Calculations on orthorhombic AlAs₃GaIn (Imm2, no. 44) with PBEsol yield a ρ of 4.926 g/cc, an average nearest-neighbor distance of 2.491 angstrom, a lattice constant a of 4.103 angstrom, a b of 4.111 angstrom, a unit-cell edge length c of 17.43 angstrom and an average distance from the As site to its 4 nearest neighbors of 2.517 angstrom.
With HSE06@PBE, we obtain for rhombohedral N₃Na (P = 6 GPa) a calculated electronic band gap of 5.00 eV.
Calculations on trigonal BGaP₃Sb (P3m1, no. 156) with PBEsol yield a formation energy from the elements of 0.10 eV/atom.
With HSE06@PBE, we obtain for rock-salt SrTe (Fm-3m, no. 225) (-3% axial strain along [001] at fixed cross-section) a calculated direct band gap of 3.124 eV. When unstrained SrTe (Fm-3m) is measured, the smallest direct gap is 3.6 eV (optical spectroscopy).
With PET-OMAD-S (machine-learned potential), we obtain for scheelite-type O₄PbW (remark: without LO-TO splitting) a highest-frequency Γ mode without LO–TO splitting of 887 cm^-1. Experimentally, O4PbW (I41/a) has a highest zone-centre phonon of 906 cm⁻¹ (scheelite, 300 K, Raman scattering).
Calculations on hexagonal CHf₂Sn (P6₃/mmc, no. 194) (constrained to the Nb₂CSn lattice) with PBEsol yield a N(E) within ~0.2 eV of E_F of 0.318 states/eV per atom.
With PBEsol, we obtain for defect chalcopyrite CdGa₂S₄ (P = 3 GPa) a ΔV/V of -6.135 %.
Calculations on cubic ordered PbSe₀.₇₅S₀.₂₅ (Pm-3m, no. 221) with PBEsol yield a volume per atom of 27.8 Å³ per atom.
With LDA, we obtain for cubic Rb₂S (P = 6 GPa) a calculated electronic band gap of 2.26 eV.
Calculations on tetragonal Co₂Si₂Zr (I4/mmm, no. 139) with PBEsol (remark: without LO-TO splitting) yield a highest-frequency Γ mode without LO–TO splitting of 514 cm^-1.
With PET-OMat-S (machine-learned potential), we obtain for cubic B₆La (Pm-3m, no. 221) (P = 5 GPa) a volume per atom of 10.0 Å³ per atom. Experiment gives B6La (Pm-3m) at ambient pressure a volume of 10.26 Å³/atom (diffraction).
With LAK, we obtain for chalcopyrite GaP₀.₅As₀.₅ a calculated direct band gap of 2.137 eV. In the lab, GaP0.5As0.5 (alloy, F-43m) shows a smallest direct gap of 2.04 eV (polycrystal, 1e+17 carriers per cm³, 300 K, electroreflectance).
With PBEsol, we obtain for cubic CaNi₂ (Fd-3m, no. 227) (constrained to the CaPd₂ lattice) a N(E) within ~0.2 eV of E_F of 1.038 states/eV per atom, a spin polarisation in the vicinity of the Fermi level of -18.29 %, a largest on-site spin moment of 0.202 μB, an unscreened plasma energy averaged over polarisation directions of 2.784 eV and a bulk resistivity × MFP, directional mean of 16.91 10⁻¹⁶ Ω m².
Calculations on tetragonal Ga₂GeMgN₄ (I-4, no. 82) with vdW-DF-cx yield a m_e* of 0.18 m_e.
With r²SCAN, we obtain for ferroelectric NNaO₂ (ε_biax = -1% in the (010) plane) a strain energy per atom of 0.721 meV atom⁻¹ and a mean in-plane stress (negative in compression) of -0.601 GPa.
Calculations on Mg3Sb2 (P-3m1) (-1.5% uniaxial strain along [11-20]) with r²SCAN yield a calculated electronic band gap of 0.56 eV. In the lab, unstrained Mg3Sb2 (P-3m1) shows a band gap of 0.8 eV.
Calculations on kotulskite (PdTe) (P6₃/mmc, no. 194) with PET-OMat-S (machine-learned potential) yield a formation energy from the elements of -0.37 eV/atom. Experimentally, it has a formation enthalpy of -37.7 kJ/mol (kotulskite, 298.15 K).
With PBEsol, we obtain for cubic BaPb₃Se₄ (Pm-3m, no. 221) a formation energy from the elements of -0.89 eV/atom.
With PBEsol, we obtain for D022 Al₃Ti (I4/mmm, no. 139) (P = 6 GPa) a Θ_D (elastic) of 719.7 K. In experiments on Al3Ti (I4/mmm) at ambient pressure, the Debye temperature is 681 K (single crystal, 295 K, from elastic constants, ultrasonic velocities).
Calculations on rhombohedral ordered AlP₀.₂₅Sb₀.₇₅ (R3m, no. 160) with PBE+D3 yield a formation energy from the elements of -0.24 eV/atom.
With LDA, we obtain for 2H delafossite CuInO₂ a volume per atom of 13.3 Å³ per atom. In experiments on CuInO2 (R-3m), the volume is 13.60 Å³/atom (diffraction).
Calculations on cubic CaTl (Pm-3m, no. 221) (constrained to the CaHg lattice) with optB88-vdW (remark: doubtful) yield a ⟨v_F⟩ of 9.344 10⁵ m/s.
Calculations on tetragonal N₂Sr₂Zn (I4/mmm, no. 139) with PBE yield a m_e* of 0.34 m_e.
Calculations on TiSiC2 (R3m) with PET-OMat-S (machine-learned potential) yield a second-order elastic constant C44 of 32.03 GPa and a ν_VRH of 0.325.
Calculations on rock-salt ClCs (Fm-3m, no. 225) with PBEsol yield a calculated direct band gap of 4.925 eV. In the lab, ClCs (ClCs type, Pm-3m) shows a band gap of 8.3 eV (mostly low-temperature values).
With PBEsol, we obtain for tetragonal BaMgS₂ (P4/mmm, no. 123) a volume per atom of 26.0 Å³ per atom.
With PET-MAD-S 1.6 (machine-learned potential), we obtain for rhombohedral C₂GeMo (R3m, no. 160) a volume per atom of 12.5 Å³ per atom.
With optB88-vdW, we obtain for hexagonal graphite (C) (ε_biax = +1.2% in the (0001) plane) a volume per atom of 9.0 Å³ per atom. Experimentally, unstrained C (P63/mmc) has a volume of 8.82 Å³/atom (diffraction).
Calculations on hexagonal close-packed Zr (-1.2% axial strain in the [11-20] direction) with PBEsol yield a volume per atom of 22.4 Å³ per atom. In the lab, unstrained Zr (P63/mmc) shows a volume of 23.28 Å³/atom (diffraction).
Calculations on RhPtRuAl3 (P4mm) with PBEsol yield a lowest optical phonon frequency at Γ (imaginary shown as negative) of 92.51 cm^-1, an e-ph resistivity at 300 K (I ∥ ab) of 9.974 uOhm cm, an e-ph resistivity at 300 K (I ∥ c) of 7.497 uOhm cm, an electron-phonon coupling strength λ of 0.227 and an electron mean free path at 300 K of 37.66 nm.
With PBEsol, we obtain for tetragonal ordered AlP₀.₅Sb₀.₅ (P-4m2, no. 115) (+1.5% axial strain in the [001] direction) a compression modulus of 66 GPa.
With PBEsol, we obtain for trigonal C₂Ta₃V (P3m1, no. 156) a compression modulus of 259 GPa.